Simulation summary

Within r2SCAN meta-GGA, ScPd₂In₄ intermetallic (P4/mmm) is found to have an interband ε2 (0.5 eV) of 70, an interband ε2 (0.75 eV) of 34, an interband ε2 (1 eV) of 25, an interband ε2 (1.25 eV) of 23, an interband ε2 (1.5 eV) of 20 and an interband ε2 (2 eV) of 16.

Within r2SCAN meta-GGA, the barium platinum tin antimonide Ba₂Pt₄SnSb₃ (P4̄m2) is found to have a colour CIELAB (L*) of 76, a colour CIELAB (a*) of 1, a colour CIELAB (b*) of 13 and a colour CIELAB (C*) of 14.

Y₂NiGa intermetallic (P2₁/m) was studied in r2SCAN meta-GGA, where its nearest neighbours (Ni–Ga) equals 2.63 Å and its nearest neighbours (Y–Ni) equals 2.78 Å.

In the lab, NiSeO4 (Cmcm) shows a volume of 11.58 Å³/atom (diffraction). Within r2SCAN+U, NiSeO₄ (Pmn2₁) is found to have a volume of 11.4 Å³/atom.

Within r2SCAN meta-GGA, the lanthanum platinum indium silicide La₂Pt₄InSi₃ (P4̄m2) is found to have a wavelength (dip in reflectance) of 540 nm and a reflectance (dip in reflectance) of 41 %.

Within r2SCAN+U, MgCr₂O₂(PO₄)₂ (P1) is found to have an elastic constant (C24) of 10.7 GPa, an elastic constant (C25) of 3.2 GPa, an elastic constant (C26) of -8.4 GPa, an elastic constant (C34) of -23.2 GPa, an elastic constant (C35) of -29.5 GPa and an elastic constant (C36) of 7.3 GPa.

the sodium thallium iridium oxide Na₂Tl₂IrO₆ (C2/m) was studied in r2SCAN meta-GGA, where its mean field temperature equals 447 K and its Curie Weiss temperature equals 447 K.

Within r2SCAN meta-GGA, CaInGaSn intermetallic (Pmmm) is found to have an electrons per atom (filled shells, In 5s) of 1.3, a band centre from the Fermi level (filled shells, In 5s) of -5.11 eV, an electrons per atom (filled shells, In 5p) of 2.0, a band centre from the Fermi level (filled shells, In 5p) of -3.24 eV, an electrons per atom (filled shells, Ga 4s) of 1.5 and a band centre from the Fermi level (filled shells, Ga 4s) of -5.30 eV.

Within r2SCAN meta-GGA, Y5AgAl4 (P4/mmm) is found to have a permittivity at 633 nm (ε1) of -1.5 and a permittivity at 633 nm (ε2) of 28.

the hafnium tantalum boride HfTaB₄ (Immm) was studied in r2SCAN meta-GGA, where its permittivity at 633 nm (ε1) equals -7.8 and its permittivity at 633 nm (ε2) equals 15.

Within r2SCAN+rVV10, IrTe₆I₃ (R3̄c) is found to have a calculated band gap of 0.99 eV.

Within r2SCAN+rVV10, RbKNaBP₂ (C2/m) is found to have a hole mass (along b) of 1.0 m_e, a hole mass (at 20° from c) of 3.3 m_e and a hole mass (at 20° from the normal to the bc plane) of 8.5 m_e.

the cesium cerium nickel sulfide CsCeNiS₃ (Cmcm) was studied in r2SCAN+rVV10, where its quadrupole coupling size (Ni) equals 55.4 MHz and its highest NQR line (Ni) equals 31.0 MHz.

Within r2SCAN meta-GGA, the zirconium selenide Zr₂Se₃ (C2/c) is found to have a wavelength (dip in reflectance) of 600 nm and a reflectance (dip in reflectance) of 21 %.

Y7MnCl12 (R-3) was studied in r2SCAN+rVV10, where its mean spins with what they induce (Mn) equals 2 μB.

SrHfTeO₆ (P3̄1c) was studied in HSE06 hybrid DFT, where its calculated least direct gap equals 4.98 eV, its calculated band gap with spin-orbit coupling equals 4.84 eV and its calculated least direct gap with spin-orbit coupling equals 4.95 eV.